Calculated properties

Compound, Symmetry, Case, measured, Theory, Result
Nb₂CN, #44, -1.5% biaxial strain in the (010) plane, -, DFT (r2SCAN), volume per atom 11.1 Å^3/atom
Cu3Au-type Rh₃Hf, -, -, volume 14.96 Å³/atom (diffraction), DFT (r2SCAN), volume per atom 15.0 Å^3/atom
aluminum antimonide, #216, +2% biaxial strain in the (111) plane, unstrained AlSb (F-43m): volume 28.86 Å³/atom (diffraction), DFT-PBE, volume per atom 31.1 Å^3/atom
NbOI2, -, sheet, -, DFT-PBEsol, ionisation energy 5.23 eV